First-principles data

According to AM05, tetragonal Ni-Zn compound NiZn3 (I4/mmm) has an electronic density of states near the Fermi level (within about 0.4 eV) of 0.302 states/eV per atom.
At the DFT-HSE06 level, tetragonal lithium barium copper oxide (LiBa2CuO4) (P4/mmm) shows a cell volume per atom of 15 A^3/atom.
According to WC, chalcopyrite ZnSiAs2 has a theoretical electronic band gap of 1.0 eV. Experiment gives ZnSiAs2 (I-42d) a band gap of 1.7 eV.
At the rVV10 level, tetragonal Ti-Nb-Cd compound TiNb2Cd (P4_2/mmc) shows a theoretical electronic band gap of 0.0 eV.
According to AM05, orthorhombic RuB2 has an electronic density of states near the Fermi level (within about 0.4 eV) of 0.254 states/eV per atom.
According to DFT-HSE06, T-YTaO4 (I4_1/a) has a theoretical electronic band gap of 6.0 eV. In the lab, YTaO4 (phase not stated) shows an optical gap of 5.0 eV (luminescence excitation spectrum).
According to DFT-r2SCAN, tetragonal Fe-Ni-Zn-Ag compound FeNiZn4Ag2 (P4/mmm) has a net magnetization of 0.3 Bohr magnetons per atom.
According to BEEF-vdW, TiNbMoCu (Pmmm) (2 + 2 superlattice) has an E_f of -0.1 eV/atom.